Computed values

With rev-vdW-DF2, we obtain for orthorhombic Mo₂WNbS₈ [No. 25] a formation energy of -1.06 eV/atom.

Measurements on SnS2 (CdI2 type, P-3m1) find a smallest direct gap of 2.88 eV (single crystal, forbidden direct transitions, optical absorption). With r²SCANh, we obtain for cubic SnS₂ [No. 227] a theoretical smallest direct gap of 2.065 eV.

Calculations on tetragonal ordered Sr₀.₅Ba₀.₅ZrO₃ [No. 123] with DFT (r2SCAN) yield a theoretical band gap of 3.82 eV.

Calculations on cubic AlRbO₂ [No. 227] (+3% equibiaxial strain in (110), other strain components zero) with HSE06@PBE yield a theoretical smallest direct gap of 4.615 eV.

Calculations on orthorhombic Ni₃Au₃Fe₂ [No. 47] (lattice parameters set to Fe₂Pt₃Ni₃ values) with DFT (PBEsol) yield a density of states within about 0.2 eV of the Fermi level of 1.211 states/eV per atom, a spin polarisation near the Fermi level of -74.50 % and a largest spin moment on one atom of 2.861 μB.

With DFT (r2SCAN), we obtain for tetragonal TaTe₄ [No. 124] (remark: doubtful: differences from other cells or methods may come from unequal k-meshes, smearings or other settings) a bulk modulus of 38 GPa.

With DFT (PBE), we obtain for rhombohedral Li₃SbTe₃S [No. 160] a volume of 37.1 Å³/atom.

With optB88-vdW, we obtain for a 2D form of MoTiSe₃Te a density of states within about 0.2 eV of the Fermi level of 0.564 states/eV per atom.

Calculations on MnV2O6 [C2/m] (at 12 GPa) with DFT (PBE) yield a theoretical band gap of 0.00 eV.

Calculations on orthorhombic ordered GaP₀.₁₂₅As₀.₇₅Sb₀.₁₂₅ [No. 25] (+2% equibiaxial strain in (001)) with HSE06@PBE yield a theoretical band gap of 0.83 eV.

Measurements on unstrained GeSe (Pnma) find a volume of 22.91 Å³/atom (diffraction). Calculations on orthorhombic GeSe (+1% equibiaxial strain in (100)) with DFT (LDA) yield a volume of 21.9 Å³/atom.

With DFT (PBE), we obtain for Hf4Zr2NbN7 [C2/m] (-1.5% uniaxial strain along [001]) a lattice constant a of 14.05 Å, a lattice constant b of 3.224 Å, a lattice constant c of 7.725 Å, a density of 11.09 g/cm³, a mean distance to the nearest neighbour of 2.230 Å and a shortest distance from Zr to its first shell of neighbours of 2.262 Å.

With PET-OMat-S (machine-learned potential), we obtain for monoclinic Fe₃RuN [No. 5] (remark: without LO-TO splitting) a highest zone-center phonon of 621 cm-1.

Calculations on rhombohedral AlGa₂LuSe₆ [No. 146] with optB88-vdW yield a theoretical smallest direct gap of 0.354 eV.

Calculations on ReO3-type WO₃ with DFT (PBEsol) yield an energy relative to the P4/ncc structure of 18.37 meV/atom.

Calculations on Ba2TiTaO6 [P4/mmm] with DFT (PBE) (remark: doubtful) yield a largest spin moment on one atom of 0.173 μB.

Calculations on tetragonal ordered Cd₀.₅Hg₀.₅Se [No. 115] (P = 3 GPa) with DFT (LDA) yield a change in volume of -4.509 %.

Calculations on orthorhombic Al₃P₂As [No. 44] with DFT (PBE) yield a theoretical band gap of 1.59 eV.

With DFT (PBEsol), we obtain for HfMoCN [P3m1] a lattice constant a of 2.969 Å, a lattice constant c of 5.729 Å, a density of 11.40 g/cm³ and a mean distance to the nearest neighbour of 2.198 Å.

When TiCs2F6 (P-3m1) is measured, the density is 4.1 g/cm³ and a = 6.213, c = 5.004 Å (295 K, diffraction). With DFT (LDA), we obtain for trigonal TiCs₂F₆ [No. 164] a density of 4.761 g/cm³, a mean distance to the nearest neighbour of 2.117 Å, a lattice constant a of 6.019 Å, a lattice constant c of 4.753 Å and a mean distance from the Ti site to its 6 nearest neighbours of 1.865 Å.

Calculations on LaYNb2O8 [C2] (+3.38% shear strain between [001] and [010]) with optB88-vdW (remark: doubtful) yield an electron effective mass of 1.41 m_e.

With DFT (PBEsol), we obtain for trigonal ordered InAs₀.₂₅Sb₀.₇₅ [No. 156] a formation energy of -0.08 eV/atom.

Calculations on hexagonal BiCd₃PAs₂ [No. 187] with MACE-MPA-0 (machine-learned potential) (remark: without LO-TO splitting) yield a highest zone-center phonon of 242 cm-1.

Calculations on a 2D form of MoW₂Te₂SSe₃ with DFT (PBEsol) (remark: doubtful) yield an ionization potential of 5.02 eV.